First-principles data

PBE predicts that MoCsF3 [Pm-3m, No. 221] (lattice parameters set to CsMnF3 values) has a highest spin moment of any atom of 1.354 μB.
PBE+U gives Ba2LaCr3O9 [C2] an atomic volume of 12.4 A^3/atom.
PBEsol gives AlInYN3 [Imm2, No. 44] a CBM effective mass of 0.15 m₀.
In the lab, unstrained ZrN (B1, Fm-3m) shows a Debye temperature of 515 K (calorimetric, computed per mole of metal atoms, not per mole of all atoms, low-temperature specific heat). In the lab, unstrained ZrN (Fm-3m) shows a C44 of 138 GPa (295 K, neutron scattering) and a Poisson's ratio of 0.25. PBE gives zirconium(III) nitride (ZrN) [Fm-3m, No. 225] (lattice parameters set to NbN values) a single-crystal elastic constant C44 of 126.5 GPa, a Poisson's ratio (Hill) of 0.291, a longitudinal wave velocity of the polycrystalline aggregate of 9.065 km s⁻¹, a transverse elastic wave velocity in the polycrystal of 4.922 km s⁻¹ and a θD from elastic constants of 740.1 K.
PBEsol predicts that Sn3Ge4Se4Te3 [R3m, No. 160] (+2.4% (0001) biaxial strain, out-of-plane dimension fixed) (remark: doubtful: the gap is so narrow that the bands may be inverted) has a CBM effective mass of 0.15 m₀.
HSE06@PBE predicts that a sheet of PtSe2 (+2% uniaxial strain in its plane, at right angles to a shortest lattice vector) has a calculated electronic band gap of 1.81 eV.
r2SCAN gives Li5PS4Cl2 [Amm2, No. 38] (under biaxial strain of -1% in the (001) plane) a CBM effective mass of 1.16 m₀.
PBEsol gives SnSrAg2S4 [C2/m, No. 12] a ΔHf of -0.67 eV/atom.